Calculated properties

Compound  Symmetry  Case  Method  Remark  Result  experiment
trigonal ordered Sn$_{0.25}$Si$_{0.75}$  P3m1  +1.6% uniaxial strain along [11-20]  GFN1-xTB (tight binding)  without LO-TO splitting  highest optical phonon frequency at Γ 446 cm⁻¹  -
orthorhombic RuCoB  Fmmm  -  LDA  -  DOS near E$_{F}$ (about ±0.2 eV) 1.052 states/eV per atom; spin polarisation of the electronic states near the Fermi level -22.90 %; largest atomic spin magnetic moment 1.101 μ_B  -
trigonal ordered AlAs$_{0.5}$P$_{0.5}$  P3m1  -  mBJ  -  calculated band gap 2.37 eV  -
tetragonal In$_{3}$P$_{2}$Sb  I$\bar{4}$m2  at 1.5 GPa  PBE+D4  -  volume per atom 28.0 A^3/atom  -
La2PbTiO6  R-3  -  PBE  -  formation energy per atom -2.82 eV atom⁻¹  -
monoclinic Fe$_{3}$NiP$_{4}$  Pm  +1.5% uniaxial strain along [100]  PBEsol  -  a 5.062 Å; length of lattice vector b 3.196 Å; lattice parameter c 5.558 Å; mass density 6.466 g/cm³; avg. NN distance r$_{NN}$ 2.205 Å; smallest first-neighbour distance of nickel 2.221 Å  -
monoclinic ScInAlN$_{3}$  C2/m  -3.6% biaxial strain in the (100) plane, other dimensions held  SevenNet-l3i5 (machine-learned potential)  -  elastic strain energy 40.90 meV/atom; mean biaxial stress (tension positive) -17.95 GPa  -
trigonal TiS$_{2}$  P$\bar{3}$m1  +1% biaxial strain in the (0001) plane  GFN1-xTB (tight binding)  doubtful: it relaxed to a cell whose proportions differ from the given one's by over 8%  volume per atom 17.5 A^3/atom  unstrained TiS2 (P-3m1): volume = 19.14 Å³/atom (diffraction)
epsilon-MoO$_{3}$  -  -  HSE06@PBE  -  calculated smallest valence-to-conduction band gap at the same k-point 4.277 eV  MoO3 (orthorhombic alpha-MoO3, Pnma): smallest direct gap = 3.2 eV (nanostructure, diffuse reflectance spectroscopy)
tetragonal ordered SrHf$_{0.5}$Ti$_{0.5}$O$_{3}$  P4/mmm  at 10 GPa  MACE-MPA-0 (machine-learned potential)  -  volume per atom 12.6 A^3/atom  -
alpha-CsPbCl$_{3}$  -  +1.6% biaxial strain in the (111) plane, other dimensions held  GW (G₀W₀@PBE)  -  calculated band gap 3.34 eV  -
GaS  P-6m2  -  PBE+D3(BJ)  -  electron effective mass m* 0.47 m_0  -